Simulation summary

Within r2SCAN+rVV10, CrRh₂Te₄ (space group C2/m) is found to have a formation energy of -0.43 eV/atom.
Se in Al48N48 was studied in HSE (32% exact exchange), where its energy above the composition-weighted average of the unstrained binaries equals 0 meV per cation.
ZrMnP (space group Pnma) was studied in r²SCAN (remark: the magnetic order is undecided), where its maximum local moment m_max equals 2.49 μB, its J_s equals 0.55 T, its absolute value of the spin polarization at E_F equals 29 % and its energy by which FM order is favored over the best competing order equals 3 meV per magnetic atom. When ZrMnP (Pnma) is measured, the saturation moment per atom is 0.6333 μB (orthorhombic TiNiSi-type, single crystal, 50 K, magnetometry).
Within r2SCAN+rVV10, a ThTe(11-20) slab (space group P-6m2) is found to have a work function φ of 3.41 eV.
bismuth in silver at −1.5 GPa and 410 °C was studied in PBEsol barriers and modes in the five-frequency model (remark: positive pressure is hydrostatic tension), where its base-10 logarithm of the solute diffusivity D in cm²/s equals -14.10.
NaInSi₂O₆ clinopyroxene was studied in HSE06, where its calculated band gap equals 5.66 eV.
Within PBE, the (103) surface of CsPd2PbSn (space group I4mm) (remark: perhaps lowered by a distortion) is found to have a surface formation energy of 0.30 J/m^2.
K₃Cu₃Sb₂ (space group R-3m) was studied in r2SCAN+rVV10, where its formation energy equals -0.27 eV/atom.
Within r²SCAN, SrRhGe₃ (space group I4mm) is found to have an atomic volume of 20.1 Å3/atom.
KLuS2 (space group R-3m) was studied in r2SCAN+rVV10, where its atomic volume equals 24.3 Å3/atom. Experimentally, it has a volume of 24.61 Å³/atom (301 K, diffraction).
NaMgF₃ (space group Pnma) (ion: Na, by: vacancy) was studied in the learned potential PET-MAD (on structures that it relaxed and DFT didn't), where its E_m for Na vacancy migration (ML potential) equals 1.22 eV and its ML-potential V_Na diffusion barrier E_mig for transport in all three directions equals 1.23 eV.
trigonal SbI₃ was studied in HSE06, where its calculated band gap equals 2.64 eV. In experiments on it, the band gap is 2.2 eV.
Hf2CH (space group P3m1) was studied in BEEF-vdW, where its formation energy equals -0.68 eV/atom.
InP, doped with 10^17.05 cm⁻³ Mg, grown at 600 °C with anion share 0.7 and 10^−4 bar of hydrogen, annealed at 600 °C was studied in r2SCAN, where its log10 p (cm^-3) equals 17.03, its acceptor ionization energy equals 0.0331 eV and its supersaturation of the dopant equals -0.507 eV.
Ti₄MoSn₃ (space group P-31m) was studied in r²SCAN, where its atomic volume equals 18.7 Å3/atom.
Tl₄V₂O₇ (space group P-3m1) was studied in r2SCAN+rVV10, where its net magnetic moment μ equals 0.00 μB per atom.